We ran PBEsol on Ni<sub>2</sub>SnSb (P-6m2, No. 187) (under biaxial strain of +2.4% in the (0001) plane) and found that its electrical resistivity at 300 K is 7.4 micro-ohm cm.
We ran r²SCAN+D3(BJ)-ATM+SOC on Nb<sub>3</sub>CuN (Pm-3m, No. 221) and found that its V/N is 14.7 Å³/atom.
We ran PBEsol+D3(BJ) on BeCu2SnSeS3 (P1) (remark: doubtful: it includes the strain energy of another functional's geometry) and found that its formation energy referenced to the I-4 phases of BeCu<sub>2</sub>SnSe<sub>4</sub> and BeCu<sub>2</sub>SnS<sub>4</sub> is 2.771 meV/atom.
When Pb<sub>2</sub>Ge<sub>2</sub>SeTe<sub>3</sub> (R-3m, No. 166) is calculated with MACE-MPA-0 (machine-learned potential), the lowest zone-centre optic mode frequency (negative when imaginary) is -70.24 cm-1.
Experiment gives GaSe (P63/mmc) a band gap of 2.0 eV. We ran GW (G₀W₀@r²SCAN) on beta-gallium selenide and found that its theoretical bandgap is 2.11 eV.
We ran PBEsol on LaPd<sub>2</sub>Al<sub>3</sub> (P6/mmm, No. 191) (remark: without LO-TO splitting) and found that its highest-frequency Γ mode without LO–TO splitting is 407 cm-1.
We ran r2SCAN on Ac4N2Se3 (C2/m) (remark: doubtful: this method may have relaxed the cell to another structure than the given one) and found that its low-frequency dielectric constant is 17.2.
When HfZrV<sub>2</sub>Si<sub>2</sub> (I4mm, No. 107) is calculated with HSE06, the elastic tensor component C<sub>33</sub> is 360.9 GPa, the elastic tensor component C<sub>44</sub> is 118.1 GPa and the Hill-averaged Poisson ratio is 0.301.
When HfZr<sub>2</sub>PbO<sub>8</sub> (I-42m, No. 121) (at 7.5 GPa) is calculated with r2SCAN, the theoretical smallest valence-to-conduction band gap at the same k-point is 2.807 eV.
When Mg<sub>4</sub>ZnO<sub>5</sub> (I4/mmm, No. 139) (at 3 GPa) is calculated with r2SCAN, the average κ<sub>L</sub> at room temperature is 25.96 W/(m·K), the in-plane (⊥ c) lattice thermal conductivity at room temperature is 29.24 W/(m·K) and the mean κ<sub>lat</sub> of the monoisotopic crystal at room temperature is 27.41 W/(m·K).
When La4Mg3Ga (R-3m) is calculated with HSEsol, the V/N is 29.1 Å³/atom.
We ran r2SCAN on ZrRhPdAu (Pmmm, No. 47) (remark: without LO-TO splitting) and found that its highest-frequency Γ mode without LO–TO splitting is 193 cm-1.
When MgCd<sub>2</sub>SbClI<sub>2</sub> (Pm, No. 6) is calculated with EV93, the electron effective mass is 0.26 mₑ.
When Sc<sub>2</sub>AsTe (P6<sub>3</sub>/mmc, No. 194) (under biaxial strain of -2% in the (0001) plane) is calculated with PBEsol, the V/N is 21.5 Å³/atom.
When CaMgS<sub>2</sub> (R-3m, No. 166) is calculated with PBEsol, the E<sub>form</sub> is -1.83 eV/atom.
When Li2GeSiS4 (Fmm2) is calculated with SCAN, the theoretical bandgap is 1.68 eV.